Within r2SCAN, HfReS2Se2 [P3m1] (remark: doubtful: it includes the strain energy of another functional's geometry) is found to have a formation energy of -0.81 eV per atom.

γ-CuI [F-43m] was studied in PBE, where its lattice constant a equals 6.079 Å, its density equals 5.630 g/cm³ and its mean distance to the nearest neighbour equals 2.632 Å. Measurements on it find a = 6.051 Å (marshite, sphalerite type, 299 K, X-ray diffraction) and a density of 5.63 g/cm³ (298 K).

Sr2ZrSnO6 [P4/mmm] was studied in PBE (remark: doubtful), where its hole mass (harmonic mean over directions) equals 1.374 m_e.

monoclinic InGaO3 [C2/m] (+0.8% biaxial strain in the (001) plane) was studied in PBEsol, where its volume equals 12.5 Å³ per atom. Measurements on unstrained InGaO3 (P63/mmc) find a volume of 11.42 Å³/atom (diffraction).

Within PBE, RhPtO4 [Pmmm] (+1.2% biaxial strain in the (001) plane) is found to have a density of states within about 0.4 eV of the Fermi level of 0.603 states/eV per atom, an energy relative to the unstrained cell of 4.775 meV/atom and a mean in-plane stress, positive in tension of 5.957 GPa.

BaPbZr2O6 [P4/mmm] ((001) biaxial strain, ε = -0.5%) was studied in LDA, where its energy relative to the unstrained cell equals 0.903 meV/atom and its mean in-plane stress, positive in tension equals -2.074 GPa.

Within PBEsol, HfWO4 [Pmmm] is found to have a volume of 11.8 Å³ per atom.

CuInSnO4 [Pmc2_1] was studied in r2SCAN, where its volume equals 12.6 Å³ per atom.